We ran r²SCAN on triclinic ordered Mo<sub>0.75</sub>W<sub>0.25</sub>O<sub>3</sub> (No. 1) (-1.5% biaxial strain in the (001) plane) and found that its lattice constant a is 5.066 Å, its lattice constant b is 5.197 Å, its lattice constant c is 7.866 Å, its density is 5.322 g/cm³, its mean distance to the nearest neighbour is 1.760 Å and its strain normal to the (001) plane is 0.980 %.
When tetragonal Ga<sub>2</sub>PN (No. 123) is calculated with r²SCAN, the lattice constant a is 3.357 Å, the lattice constant c is 4.729 Å, the density is 5.748 g/cm³, the mean distance to the nearest neighbour is 2.364 Å, the shortest distance from P to its first shell of neighbours is 2.364 Å and the longest distance from P to its first shell of neighbours is 2.374 Å.
We ran r²SCAN on orthorhombic BaVN<sub>3</sub> (No. 63) and found that its lattice constant a is 4.229 Å, its lattice constant b is 12.79 Å, its lattice constant c is 5.774 Å, its density is 4.900 g/cm³, its mean distance to the nearest neighbour is 1.827 Å and its shortest distance from Ba to its first shell of neighbours is 2.852 Å.
We ran r²SCAN on A15 Nb3Pt (Pm-3n) and found that its lattice constant a is 5.169 Å, its density is 11.40 g/cm³, its mean distance to the nearest neighbour is 2.661 Å and its mean distance from Pt to its 12 nearest neighbours is 2.889 Å. In the lab, it shows a = 5.165 Å (single crystal, 300 K, single-crystal X-ray diffraction) and a density of 11.5 g/cm³.
When hexagonal Cu<sub>3</sub>Sn (No. 194) is calculated with r²SCAN, the lattice constant a is 5.537 Å, the lattice constant c is 4.238 Å, the density is 9.129 g/cm³, the mean distance to the nearest neighbour is 2.610 Å, the shortest distance from Sn to its first shell of neighbours is 2.724 Å and the longest distance from Sn to its first shell of neighbours is 2.771 Å. Measurements on Cu3Sn (phase not stated) find a density of 8.9 g/cm³ (298 K).
We ran rVV10 on ZrNb2ReS8 (P3m1) (under biaxial strain of -1.6% in the (0001) plane) and found that its lattice constant a is 3.357 Å, its lattice constant c is 24.37 Å, its density is 5.026 g/cm³, its mean distance to the nearest neighbour is 2.493 Å, its shortest distance from Re to its first shell of neighbours is 2.432 Å and its longest distance from Re to its first shell of neighbours is 2.434 Å.
When tetragonal LaCoP (No. 109) (+0.8% biaxial strain in the (001) plane) is calculated with r²SCAN, the lattice constant a is 4.108 Å, the lattice constant c is 13.49 Å, the density is 6.677 g/cm³, the mean distance to the nearest neighbour is 2.515 Å, the shortest distance from Co to its first shell of neighbours is 2.293 Å and the longest distance from Co to its first shell of neighbours is 2.320 Å.
When Cs2Pd3Se4 (Fmmm) is calculated with HSE06, the lattice constant a is 6.575 Å, the lattice constant b is 11.16 Å, the lattice constant c is 14.83 Å, the density is 5.499 g/cm³ and the mean distance to the nearest neighbour is 2.753 Å.
When orthorhombic Ca<sub>3</sub>YLu<sub>2</sub>Rh<sub>6</sub> (No. 65) is calculated with r²SCAN, the lattice constant a is 4.768 Å, the lattice constant b is 14.32 Å, the lattice constant c is 6.803 Å, the density is 8.411 g/cm³ and the mean distance to the nearest neighbour is 2.877 Å.
When monoclinic LuWO<sub>4</sub> (No. 13) (+1.6% biaxial strain in the (010) plane) is calculated with r²SCAN, the lattice constant a is 5.130 Å, the lattice constant b is 5.397 Å, the lattice constant c is 5.224 Å, the density is 9.802 g/cm³, the mean distance to the nearest neighbour is 1.963 Å and the shortest distance from Lu to its first shell of neighbours is 2.247 Å.
When trigonal SrBi<sub>2</sub>O<sub>6</sub> (No. 162) is calculated with r²SCAN, the lattice constant a is 5.571 Å, the lattice constant c is 5.366 Å, the density is 6.925 g/cm³ and the mean distance to the nearest neighbour is 2.163 Å. When it is measured, a = 5.541, c = 5.34 Å (diffraction).
We ran r²SCAN on hexagonal ZrNi<sub>2</sub>Zn<sub>3</sub> (No. 191) and found that its lattice constant a is 4.880 Å, its lattice constant c is 4.067 Å, its density is 8.012 g/cm³ and its mean distance to the nearest neighbour is 2.514 Å.
We ran r²SCAN on cubic Ba<sub>2</sub>LuSbO<sub>6</sub> (No. 225) and found that its lattice constant a is 8.365 Å, its density is 7.574 g/cm³ and its mean distance to the nearest neighbour is 2.206 Å.
When trigonal Ga<sub>6</sub>P<sub>3</sub>AsSb<sub>2</sub> (No. 156) is calculated with r²SCAN, the lattice constant a is 4.043 Å, the lattice constant c is 19.85 Å, the density is 4.904 g/cm³ and the mean distance to the nearest neighbour is 2.422 Å.
When zinc-blende CdSe (F-43m) is calculated with r²SCAN, the lattice constant a is 6.138 Å, the density is 5.497 g/cm³, the mean distance to the nearest neighbour is 2.658 Å, the shortest distance from Cd to its first shell of neighbours is 2.658 Å and the longest distance from Cd to its first shell of neighbours is 2.658 Å. As measured, CdSe (F-43m) has a = 6.05 Å (cubic, 300 K) and a density of 5.674 g/cm³ (sphalerite).
When hexagonal BaSi<sub>2</sub> (No. 191) (-3% biaxial strain in the (11-20) plane) is calculated with r²SCAN, the lattice constant a is 4.057 Å, the lattice constant c is 4.962 Å, the density is 4.416 g/cm³, the mean distance to the nearest neighbour is 2.696 Å, the shortest distance from Ba to its first shell of neighbours is 3.370 Å and the longest distance from Ba to its first shell of neighbours is 3.470 Å. In the lab, unstrained BaSi2 (P6/mmm) shows a = 4.39, c = 4.83 Å (diffraction). In the lab, unstrained BaSi2 (orthorhombic BaSi2 type, Pnma) shows a density of 3.68 g/cm³.
We ran r²SCAN on Al5P2As2Sb (Imm2) (at 2 GPa) and found that its lattice constant a is 3.996 Å, its lattice constant b is 3.997 Å, its lattice constant c is 28.18 Å, its density is 3.457 g/cm³, its mean distance to the nearest neighbour is 2.427 Å and its shortest distance from P to its first shell of neighbours is 2.383 Å.
When trigonal ordered In<sub>0.5</sub>Ga<sub>0.5</sub>Se (No. 156) is calculated with HSE06+D3, the lattice constant a is 3.885 Å, the lattice constant c is 16.78 Å, the density is 5.185 g/cm³, the mean distance to the nearest neighbour is 2.553 Å, the shortest distance from Ga to its first shell of neighbours is 2.498 Å and the longest distance from Ga to its first shell of neighbours is 2.623 Å.
When monoclinic BaSnS<sub>2</sub> (No. 6) is calculated with r²SCAN, the lattice constant a is 4.406 Å, the lattice constant b is 4.361 Å, the lattice constant c is 6.133 Å, the density is 4.671 g/cm³, the mean distance to the nearest neighbour is 2.695 Å and the β of the conventional cell is 105.0 °. Experiment gives BaSnS2 (monoclinic, P21/c) a density of 4.6298 g/cm³ (X-ray density).
When monoclinic AuInTe<sub>4</sub> (No. 12) (-1.5% biaxial strain in the (001) plane) is calculated with PBEsol, the lattice constant a is 12.70 Å, the lattice constant b is 4.157 Å, the lattice constant c is 7.271 Å, the density is 8.416 g/cm³, the mean distance to the nearest neighbour is 2.804 Å and the shortest distance from In to its first shell of neighbours is 2.905 Å.
We ran r²SCAN on rhombohedral MgCaO<sub>2</sub> (No. 166) (-1.6% biaxial strain in the (0001) plane) and found that its lattice constant a is 3.136 Å, its lattice constant c is 15.79 Å, its density is 3.571 g/cm³, its mean distance to the nearest neighbour is 2.202 Å, its shortest distance from O to its first shell of neighbours is 2.163 Å and its longest distance from O to its first shell of neighbours is 2.318 Å.
We ran r²SCAN on WC-type NbN (P-6m2) (at 5 GPa) and found that its lattice constant a is 2.937 Å, its lattice constant c is 2.864 Å, its density is 8.295 g/cm³, its mean distance to the nearest neighbour is 2.220 Å, its shortest distance from N to its first shell of neighbours is 2.220 Å and its longest distance from N to its first shell of neighbours is 2.220 Å. Experiment gives NbN (P-6m2) at ambient pressure a = 2.94, c = 2.79 Å (diffraction). Experiment gives NbN (δ, cubic, B1 (rock-salt), Fm-3m) at ambient pressure a density of 8.47 g/cm³ (calculated from X-ray lattice constants).
When orthorhombic Ag<sub>2</sub>HgGeSe<sub>2</sub>Te<sub>2</sub> (No. 42) is calculated with r²SCAN, the lattice constant a is 8.640 Å, the lattice constant b is 8.863 Å, the lattice constant c is 12.30 Å, the density is 6.361 g/cm³, the mean distance to the nearest neighbour is 2.562 Å and the shortest distance from Se to its first shell of neighbours is 2.402 Å.
When Mn2AlGe (I4mm) (+1% uniaxial strain along [110]) is calculated with r²SCAN, the lattice constant a is 2.754 Å, the lattice constant c is 14.12 Å, the density is 6.498 g/cm³, the mean distance to the nearest neighbour is 2.422 Å, the shortest distance from Mn to its first shell of neighbours is 2.330 Å and the longest distance from Mn to its first shell of neighbours is 2.917 Å.